DFT results

9R-BaMnO<sub>3</sub> by r2SCAN+U → max. atomic moment 2.57 Bohr magnetons, spontaneous magnetization 0.00 T, energy gain of the FM state over the most stable alternative spin configuration -64 meV per magnetic atom [experiment: BaMnO3 (P63/mmc): ordered moment 1.31 μB (for Mn, 1.7 K, neutron powder diffraction)]